cubic ZrO2 in Fm-3m / DFT-LDA / computed smallest direct gap: 3.733 eV; vs lab value: ZrO2 (monoclinic, P21/c): smallest direct gap 5.3 eV (electron energy loss spectroscopy)
MoS4W in P-3m1 / PBE+D3(BJ) / formation energy: -0.99 eV per atom